First-principles data

Within r2SCAN meta-GGA, intermetallic La2Rh3Au (R-3m) is found to have a density of states within about 0.4 eV of the Fermi energy of 0.623 states/eV per atom.

intermetallic Fe3Pt2Ni (P4/mmm) was studied in HISS, where its calculated VBM–CBM gap equals 0.00 eV.

Within r2SCAN+rVV10, Bi substituting for Pb (site 1 of 4) in Pb4S3Te (Pm) (1 in 16) is found to have a length of lattice vector a of 6.127 angstrom, a cell length b of 4.307 angstrom, a c-axis length of 8.624 angstrom, an average distance from the dopant site to its 6 nearest neighbors of 3.025 angstrom and a volumetric strain based on volume per atom of -0.815 %.

ZrPt8 (I4/mmm) was studied in r2SCAN meta-GGA, where its length of lattice vector a equals 8.449 angstrom, its c-axis length equals 3.974 angstrom, its ρ_calc equals 19.34 g cm⁻³, its mean nearest-neighbour distance equals 2.797 angstrom and its average distance from Pt to its 12 nearest neighbors equals 2.816 angstrom. Experimentally, it has a = 8.411, c = 3.96 Å (polycrystal, X-ray diffraction at room temperature).

intermetallic WNiIrCo (Ama2) was studied in v2-sregTM, where its total magnetic moment per atom equals 0.26 μ_B/atom.

Within rVV10, zirconium platinum selenide (Zr2Pt3Se10) (C2/m) is found to have a lowest zone-centre optic mode frequency (negative when imaginary) of 22.71 cm^-1.

Within WC, intermetallic CaTi2In2Ga2 (Imm2) is found to have a density of states within about 0.4 eV of the Fermi energy of 0.818 states/eV per atom.

A neutral Al vacancy (site 5 of 5) in In3Al5PAs7 (R3m) (48-atom cell) was studied in GGA-PBEsol (remark: doubtful: it relaxed to a cell whose proportions differ from the given one's by over 8%), where its total magnetic moment per cell equals 0.986 Bohr magnetons and its largest local magnetic moment (spin contribution) equals 0.156 Bohr magnetons.

A (10-10) film of GdPt2In (about 8 Å thick, with Dy for the outermost Gd) was studied in GGA-PBEsol, where its total magnetic moment per atom equals 1.46 μ_B/atom.

A Re substitutional on Sn in NaCl-type SnTe (1 out of 16) was studied in LAK, where its largest local magnetic moment (spin contribution) equals 0.957 Bohr magnetons.

The (100) surface of Y2ScTe2 (P4/mbm) (12.0 Å film) was studied in HSE06 hybrid DFT, where its calculated VBM–CBM gap equals 0.00 eV.

Within MS-PBEl, Mo substituting for Ta in TiTa2W3 (P4/mmm) (1 in 8) is found to have a density of states within about 0.4 eV of the Fermi energy of 0.980 states/eV per atom.

Within HSE06 hybrid DFT, a slab model of the (110) surface of intermetallic Ti2TaMo3 (approximately 9 Å thick, with Zr on the outermost Ti sites) is found to have a density of states within about 0.2 eV of the Fermi energy of 0.668 states/eV per atom.

Within r2SCAN meta-GGA, MgPt2Al2 (Pmmn) is found to have a density of states within about 0.4 eV of the Fermi energy of 0.385 states/eV per atom.

Within r2SCAN+D3(BJ), a Ca substitutional on Nb in 2H-NbS2 (1 out of 8) is found to have a density of states within about 0.4 eV of the Fermi energy of 0.531 states/eV per atom.

intermetallic TiPt5 (Cmmm) was studied in PET-MAD-S 1.6 (machine-learned potential), where its isotropic shear modulus μ (Hill approximation) equals 86.95 GPa, its Hill-averaged Young's modulus equals 229.0 GPa, its Poisson's ratio (Voigt–Reuss–Hill average) equals 0.317, its longitudinal sound speed in the polycrystalline material equals 4.170 km s⁻¹, its transverse sound velocity vt of the polycrystalline aggregate equals 2.159 km s⁻¹ and its ΘD (elastic) equals 290.6 K.

A Pb substitutional on Ga (site 2 of 2) in barium gallium oxide (BaGa4O7) (Pmn21) (1 out of 16) was studied in r2SCAN+rVV10, where its total magnetic moment per cell equals 1 Bohr magnetons and its largest local magnetic moment (spin contribution) equals 0.303 Bohr magnetons.

Within MGGAC, the (11-20) surface of cesium yttrium tin chloride (CsYSnCl6) (P312) (d_slab = 14.3 Å) is found to have a calculated minimum direct band gap of 4.152 eV.

HfVSe4 (P21/m) was studied in rVV10, where its average volume per atom equals 23.4 Å^3/atom.

Within N12-SX, a Te substitutional on I (next to 1 Ca and 2 Cd) in calcium cadmium iodide (CaCdI4) (C2/m) (1 out of 24) is found to have a calculated largest energy gap near the Fermi level of 1.640 eV, a calculated electronic gap between occupied and empty levels of 1.139 eV, a total magnetic moment per cell of 1 Bohr magnetons and a largest local magnetic moment (spin contribution) of 0.557 Bohr magnetons.

intermetallic Ti3W4 (Fmm2) was studied in EAM (force field) (remark: without LO-TO splitting), where its maximum zone-center phonon frequency (no LO-TO splitting) equals 282 cm^-1.

Within HSE06 hybrid DFT, a neutral O monovacancy (site 4 of 4) in tungsten titanium oxide (WTiO4) (P21) (supercell of 24 atoms) is found to have a calculated largest energy gap near the Fermi level of 0.550 eV and a calculated electronic gap between occupied and empty levels of 0.550 eV.

Within r2SCAN+SOC, a neutral C interstitial in SrIr2GaSn (P4/nmm) (30-atom cell, from the pure elements) (remark: doubtful: it includes the strain energy of another functional's geometry) is found to have a formation enthalpy of 1.87 eV.

Within DFT-LDA, a Ga substitutional on Ta in tantalum boride (TaB2) (P-3m1) (1 out of 18) (remark: doubtful: it includes the strain energy of another functional's geometry) is found to have a substitutional energy of 4.12 eV.